DFT results

## W$_{5}$B$_{21}$ (space group P6$_{3}$/m)
r2SCAN+rVV10 results
a: 8.960 Å
cell parameter along the c axis: 6.336 Å

## TmAu$_{3}$ (space group Pmmn)
revPBE results
a: 5.038 Å
b lattice parameter: 6.185 Å
cell parameter along the c axis: 5.163 Å
experimental value: a = 5.068, b = 6.03, c = 4.93 Å (diffraction, on the paper's own axes)